DFT results

| compound | symmetry | system | experiment | functional | remark | result |
|---|---|---|---|---|---|---|
| AlSc₂N₃ | #71 | (001)-plane biaxial strain: -1.5% | - | DFT-PBEsol | doubtful: the gap is so narrow that the bands may be inverted | electron band mass 0.29 m0 |
| ordered Sr₀.₅Ca₀.₅O | #62 | - | - | DFT-PBEsol | - | reciprocal of the direction-averaged inverse hole effective mass 1.279 m0; total energy with respect to the P6̄m2 structure -21.19 meV per atom |
| ZrHf₂C₃ | #11 | - | - | revTPSS | doubtful: it includes the strain energy of another functional's geometry | formation energy from the elements -1.1 eV per atom |
| MoWSe₂Te₂ | #187 | (0001) biaxial strain, ε_∥ = -2.25%, ε_⊥ = 0 | - | PBE+D3(BJ) | - | strain energy 14.91 meV per atom; average in-plane normal stress (+ tensile, − compressive) -5.003 GPa |
| Al₃YLa₂O₉ | #65 | (001)-plane biaxial strain: -1.6% | - | DFT-PBE | - | unit-cell edge length a 5.270 angstrom; b-axis lattice constant 15.79 angstrom; lattice constant c 3.830 angstrom; ρ_calc 6.165 g/cm^3; mean nearest-neighbour (NN) spacing 2.017 angstrom; shortest Al–X distance (X in the first shell) 1.854 angstrom |
| SnGeSSe | Pm | +2% biaxial strain in the (001) plane, other dimensions held | - | DFT-PBEsol | - | electron band mass 0.37 m0 |
| NaIn | Pmmn | - | NaIn (Fd-3m): volume = 24.63 Å³/atom (diffraction) | MACE-MPA-0 (machine-learned potential) | - | cell volume per atom 28 A^3/atom |
| ordered TiSe₁.₅Te₀.₅ | #156 | constrained to the Mo₂Se₃Te lattice | - | PBE+D3(BJ) | - | total DOS at the Fermi energy 0.719 states/eV per atom |
| Ca2ScTaO6 | Pmm2 | - | - | DFT-HSE06 | - | calculated band gap E_g 4.3 eV |
| Ta2S5 | P2/m | at 3 GPa | - | r²SCAN+rVV10 | - | cell volume per atom 23 A^3/atom |
| FeNbSe4 | Cm | -0.5% biaxial strain in the (100) plane | - | PBE+D3(BJ) | - | cell volume per atom 19 A^3/atom |
| AgSr₂O₆I | #225 | - | - | DFT-PBEsol | - | cell volume per atom 14 A^3/atom |
| Ba₂PCl | #166 | +1.5% uniaxial strain parallel to [11̄00] | unstrained Ba2PCl (R-3m): volume = 35.15 Å³/atom (diffraction) | PET-OMat-S (machine-learned potential) | - | cell volume per atom 37 A^3/atom |
| Zr₃N₂O₃ | #63 | (001)-plane biaxial strain: +2.4% | - | SevenNet-0 (machine-learned potential) | - | cell volume per atom 15 A^3/atom |
| GaB3N2P2 | P3m1 | - | - | GFN1-xTB (tight binding) | - | lowest optical phonon frequency at Γ (imaginary shown as negative) 119.5 1/cm |
| Hg3SnS2Te2 | P4/mmm | on the lattice of Pb3SnS2Te2 | - | DFT-PBEsol | - | calculated band gap E_g 0.0 eV |
| TiHfPb₂O₆ | #25 | (100)-plane biaxial strain: +1.2% | - | DFT-PBE | - | maximum distance from O to its first-shell neighbors 2.133 angstrom |
| Pb3SSe2 | Immm | +2.4% biaxial strain in the (001) plane, other dimensions held | - | DFT-PBE | - | calculated smallest direct gap 0.570 eV |
| SnGe₂Te₃ | #8 | (100)-plane biaxial strain: -2% | - | DFT-PBE | - | maximum distance from Te to its first-shell neighbors 3.501 angstrom; relative change in the (100) interplanar spacing 0.643 % |
| AlVO₄ (aluminum orthovanadate) | #113 | - | - | DFT-PBEsol | - | formation energy from the elements -2.5 eV per atom |
| FeRbGeO₄ | #62 | - | - | DFT-r2SCAN | - | net magnetic moment μ 0.0 μ_B/atom |
| Ca7La | P-6m2 | -2% biaxial strain in the (0001) plane | - | WC | - | cell volume per atom 38 A^3/atom |
| InGaNAs | Cm | - | - | DFT (LDA) | - | cell volume per atom 18 A^3/atom |
| h-boron nitride | - | shear strain of +2.25% between the [112̄0] and [11̄00] directions | - | rev-vdW-DF2 | doubtful | reciprocal of the direction-averaged inverse hole effective mass 0.957 m0 |